According to AM05, Sr2YScAg4Zn2 (space group C222) has a near-Fermi-level density of states (DOS, window half-width ≈ 0.2 eV) of 0.908 states/eV per atom.
According to PET-OMAD-S (machine-learned potential), Al2RuTi (space group No. 187) has a formation energy of -0.31 eV per atom.
According to DFT (PBEsol), As3GeMg2PPb (space group No. 1) has an incompressibility of 53 GPa.
At the DFT-LDA level, O3Sc2 (space group No. 12) shows a lowest zone-centre optic mode frequency (negative when imaginary) of 106.9 cm^-1.
At the rev-vdW-DF2 level, AsBaF (space group No. 63) (remark: doubtful) shows a near-Fermi-level density of states (DOS, window half-width ≈ 0.2 eV) of 0.172 states/eV per atom.
In the lab, unstrained MoP (P-6m2) shows a highest zone-centre phonon of 409 cm⁻¹ (single crystal, Raman at room temperature). At the r2SCAN meta-GGA level, MoP (space group No. 187) (sheared by +2.4% between the [11-20] and [0001] axes) (remark: without LO-TO splitting) shows a highest phonon wavenumber at q = 0 (without LO–TO splitting) of 426 cm^-1.
At the r2SCAN meta-GGA level, Ti2As (space group P4/nmm) shows a lowest zone-centre optic mode frequency (negative when imaginary) of 85.98 cm^-1.
According to r²SCAN+SOC, Nb7Ta2 (space group No. 12) (under biaxial strain of -1% in the (100) plane) has a near-Fermi-level density of states (DOS, window half-width ≈ 0.2 eV) of 1.394 states/eV per atom.
Measurements on unstrained FeIr3 (chengdeite, Pm-3m) find a density of 19.3 g/cm³ (X-ray density). According to DFT (PBEsol), FeIr3 (space group No. 123) (under biaxial strain of +1.5% in the (001) plane) has a c-axis length of 3.819 Å, a theoretical density of 19.32 g/cm3, a ⟨dNN⟩ of 2.666 Å, a smallest first-neighbour distance of iridium of 2.666 Å, a maximum distance from Ir to its first-shell neighbors of 2.703 Å and a strain perpendicular to the (001) plane of -1.268 %.
When NSc (Fm-3m) is measured, the highest zone-centre phonon is 340.7 cm⁻¹ (film, spectroscopic ellipsometry). At the r2SCAN meta-GGA level, rock-salt NSc (under biaxial strain of +3% in the (110) plane) (remark: without LO-TO splitting) shows a highest phonon wavenumber at q = 0 (without LO–TO splitting) of 277 cm^-1.
According to HLE17, Cs2Pd2PtSe4 (space group No. 69) (+1.5% biaxial strain parallel to (010), zero out-of-plane strain) has a calculated direct band gap of 1.375 eV.
According to r²SCAN+SOC, AgAu2CaZn2 (space group No. 164) (under biaxial strain of -2% in the (0001) plane) has a near-Fermi-level density of states (DOS, window half-width ≈ 0.2 eV) of 0.344 states/eV per atom, an E_strain of 8.787 meV atom⁻¹ and a mean in-plane stress (negative in compression) of -3.647 GPa.